When POI₃ [C2] is calculated with optB86b-vdW, the crystal density is 3.96 g/cc and the energy above the lowest-energy combination of other phases is 152 meV atom⁻¹.

When SrY₂Te₄ [P2/m] is calculated with r2SCAN+rVV10, the atomic volume is 36.4 A^3/atom.

When Li₄GeO₄ [Cm] is calculated with a learned potential, on a structure that the potential relaxed and DFT didn't, the equilibrium volume V0 from ML force field relaxation only (no DFT relaxation) is 12.22 A^3/atom, the formation energy from a machine-learning potential on its own relaxed structure without DFT relaxation is -2.199 eV/atom and the ΔE_MLIP vs. competing phases (MLIP-relaxed, not DFT-relaxed) is 84 meV atom⁻¹. Experiment gives Li4GeO4 (Cmcm) a volume of 9.60 Å³/atom (diffraction).

We ran the learned potential PET-MAD, at its own relaxed structure and not DFT's on Ba4CaTc3O12 [R-3m] and found that its MLIP-relaxed volume is 14.60 A^3/atom, its formation energy from a machine learning potential at its own optimized geometries is -2.472 eV/atom and its ML-potential decomposition energy (negative if stable, all structures relaxed with the same potential) is 45 meV atom⁻¹.

When HfPd₃ [P6₃/mmc] is calculated with DFT (PBE), the crystal density is 12.75 g/cc, the energy above the lowest-energy combination of other phases is 33 meV atom⁻¹, the cohesive energy is 5.22 eV/atom and the density of states at the Fermi level is 0.35 per eV per atom.

We ran r2SCAN+rVV10 on Li₄EuSb₂ [R-3m] and found that its shear modulus G is 29.2 GPa and its Young's modulus (Y) is 68 GPa.

We ran r2SCAN meta-GGA on KTlF₄ [P2₁/m] and found that its crystal density is 6.39 g/cc, its energy above the lowest-energy combination of other phases is 53 meV atom⁻¹ and its cohesive energy is 3.44 eV/atom. Measurements on KTlF4 (P31) find a density of 5.65 g/cm³ (measured density).

We ran r2SCAN meta-GGA on cubic Laves phase YCo₂ and found that its magnetic moment per atom is 0.67 μ_B/atom. In experiments on YCo2 (amorphous), the saturation moment per atom is 1.07 μB (per Co atom, extrapolated to 0 K).

When tetragonal perovskite SrCrO₃ is calculated with r2SCAN+U, the heat of formation is -2.63 eV/atom.

When MnCrTcO₆ [P4₂nm] is calculated with r2SCAN+U, the crystal density is 5.57 g/cc and the energy above the lowest-energy combination of other phases is 31 meV atom⁻¹.

When CoSeS [P2₁3] (j: 0.44, double counting: fixed, kelvin: 600) is calculated with PBEsol+DMFT at 600 K with J = 0.44 eV and a fixed double counting, paramagnetic, the DMFT bandgap Eg in the PM phase is 0.0 eV, the DMFT mass renormalization is 1.9, the DMFT Sommerfeld coefficient per mole of formula units is 14.4 mJ/(mol K²), the largest PM-state long-lived site magnetic moment along one axis calculated with DMFT is 0.5 Bohr magnetons and the largest instantaneous local magnetic moment along one axis from DMFT is 1.38 Bohr magnetons.

When BaHgO₂ [P-6m2] is calculated with HSE06 hybrid DFT, the calculated electronic band gap is 3.80 eV.

When CsCoMnO4 [R3] is calculated with r2SCAN+U, the crystal density is 3.90 g/cc.

When NaPt6Zn4In [P4/mmm] is calculated with r2SCAN meta-GGA, the atomic volume is 15.0 A^3/atom.

When AlPO₄ [Cc] is calculated with DFT (PBE), the crystal density is 2.08 g/cc, the energy above the lowest-energy combination of other phases is -97 meV atom⁻¹ and the cohesive energy is 5.86 eV/atom. Experiment gives AlPO4 (berlinite, P3121) a density of 2.65 g/cm³.

When Na3VO4 [R3m] is calculated with r2SCAN+rVV10, the crystal density is 3.11 g/cc and the cohesive energy is 4.77 eV/atom. Measurements on Na3VO4 (cubic) find a density of 2.722 g/cm³.

We ran DFT (PBE) on Ag₃AuTe₂ [P2₁] and found that its crystal density is 8.79 g/cc, its energy above the lowest-energy combination of other phases is 21 meV atom⁻¹ and its cohesive energy is 2.62 eV/atom. In experiments on Ag3AuTe2 (petzite, cubic, I4132), the density is 9.214 g/cm³ (298 K, X-ray density).

We ran r2SCAN+rVV10 on TlSbSeS [Pm] and found that its heat of formation is -0.39 eV/atom.

We ran HSEsol on K₃NaS₂ [P4₂/mcm] and found that its heat of formation is -1.14 eV/atom.

When Cs₂Sn₂O₃ [I2₁3] is calculated with DD-r2SCANH with spin-orbit coupling, the calculated electronic band gap is 2.81 eV.

We ran r2SCAN meta-GGA on Gd₃Pt₂Au₄In₃ [I4/mmm] and found that its crystal density is 13.23 g/cc, its energy above the lowest-energy combination of other phases is 48 meV atom⁻¹, its cohesive energy is 4.49 eV/atom and its density of states at the Fermi level is 0.46 per eV per atom.

When PbMnSi2O6 [C2/c] is calculated with r2SCAN+U, the site magnetic moment (max.) is 4.27 Bohr magnetons, the magnetisation μ0M is 0.00 T and the energy gain of the FM state over the most stable alternative spin configuration is -1.9 meV per magnetic atom.

When CaMg₅N₄ [P-3m1] is calculated with HSE06 hybrid DFT, the calculated direct band gap is 2.97 eV.

We ran r2SCAN+U on AgFe5O8 [F-43m] (remark: the magnetic order is undecided) and found that its magnetic moment per atom is 1.07 μ_B/atom.

When NaLuS₂ [C2/m] is calculated with r2SCAN meta-GGA, the crystal density is 5.14 g/cc, the energy above the lowest-energy combination of other phases is 32 meV atom⁻¹ and the cohesive energy is 4.90 eV/atom.

When InAl3O6 [R32] is calculated with r2SCAN meta-GGA, the crystal density is 5.11 g/cc, the energy above the lowest-energy combination of other phases is 66 meV atom⁻¹ and the cohesive energy is 5.90 eV/atom.

We ran the learned potential PET-OMATPES, at its own relaxed structure and not DFT's on VPtAl [P6₃/mmc] and found that its MLIP-relaxed volume is 14.47 A^3/atom, its formation energy from a machine learning potential at its own optimized geometries is -0.723 eV/atom and its ML-potential decomposition energy (negative if stable, all structures relaxed with the same potential) is 100 meV atom⁻¹.

We ran r2SCAN+U on CaMoF6 [P42/nnm] and found that its atomic volume is 18.1 A^3/atom.

When CaCu₃Cr₄O₁₂ [Im-3] is calculated with r2SCAN meta-GGA, the crystal density is 5.57 g/cc, the energy above the lowest-energy combination of other phases is 25 meV atom⁻¹, the cohesive energy is 4.99 eV/atom and the density of states at the Fermi level is 0.58 per eV per atom.

We ran r2SCAN meta-GGA on LiFeSe₂ [I-42d] and found that its heat of formation is -0.79 eV/atom.

We ran PBE+U on Fe₂GeO₅ [I4₁/amd] and found that its heat of formation is -1.70 eV/atom.

We ran r2SCAN meta-GGA on BaMnPdAs₂ [P4/nmm] and found that its magnetic moment per atom is 0.00 μ_B/atom.